DFT results

## GeSi2N4 in P2_1/m, -0.8% isotropic strain within the (001) plane
GGA-PBE results
maximum distance from Ge to its first-shell neighbors: 1.868 Å
ε_⊥ (normal to the (001) plane): 0.595 %

## Mn3CrO8 in C2/m
r²SCAN results
calculated energy gap: 0.00 eV

## MnV2O6 in C2/c
PBE+U results
maximum spin magnetic moment on a single atom: 4.570 μ_B

## Al2In2Sb3As in R3m
GGA-PBE results
min. optical phonon freq. at Γ (imag. as negative): 30.44 cm-1

## In2GaN3 in Pm, +2.4% uniaxial strain along [010]
GFN1-xTB (tight binding) results
volume per atom: 15.8 Å^3/atom

## MoAg3 in Fm-3m
GGA-PBE results
remark: not the ground state; without LO-TO splitting
highest phonon wavenumber at q = 0 (without LO–TO splitting): 165 cm-1

## beta-copper(I) chloride, +2% [1-100] uniaxial strain
PBE+D3(BJ) results
E_strain: 0.337 meV atom⁻¹
uniaxial stress (tension positive): 0.307 GPa

## AlB3N4 in Imm2, under 1.5 GPa pressure
PBE+D3(BJ) results
remark: doubtful
hole effective mass (harmonic mean over directions): 1.108 m₀

## Ti2Mo3Ni in P3m1, at 10 GPa
GGA-PBEsol results
lattice parameter along the a axis: 2.687 Å
unit-cell parameter c: 13.66 Å
mass per unit volume: 8.597 g cm⁻³
mean nearest-neighbor separation: 2.617 Å
d_min(Mo–first shell): 2.599 Å
maximum distance from Mo to its first-shell neighbors: 2.869 Å

## beta′-AgZn in Pm-3m
revPBE results
density of states within about 0.2 eV of the Fermi energy: 0.249 states/eV per atom
average Fermi velocity: 14.96 10⁵ m/s

## NiAs-type titanium monoantimonide
LAK results
density of states within about 0.2 eV of the Fermi energy: 0.773 states/eV per atom

## TaNb2C3 in P-3m1
GGA-PBEsol results
density of states within about 0.2 eV of the Fermi energy: 0.318 states/eV per atom
Drude plasma energy ħω_p averaged over directions: 7.186 eV
intraband plasma energy for polarisation parallel to the basal plane: 7.203 eV
intraband plasma energy for polarisation parallel to the c axis: 7.153 eV
mean ρ_0 × λ over crystal directions: 7.823 10⁻¹⁶ Ω m²
ρλ perpendicular to the c-axis: 7.772 10⁻¹⁶ Ω m²

## NaCl-type yttrium bismuthide
GGA-PBEsol results
density of states within about 0.2 eV of the Fermi energy: 0.154 states/eV per atom
average Fermi velocity: 7.401 10⁵ m/s

## SiGe in Pmma, +2% biaxial strain in the (010) plane
GGA-PBEsol results
remark: without LO-TO splitting
highest phonon wavenumber at q = 0 (without LO–TO splitting): 453 cm-1
experiment: Si0.5Ge0.5 (diamond-type random alloy, Fd-3m): highest zone-centre phonon 490 cm⁻¹ (film, 300 K, Raman scattering)

## GeSi7C8 in R3m
MACE-MPA-0 (machine-learned potential) results
bulk modulus B_0: 210 GPa

## MoW2S9 in Cmmm, under 4.5 GPa pressure
GFN1-xTB (tight binding) results
volume per atom: 26.1 Å^3/atom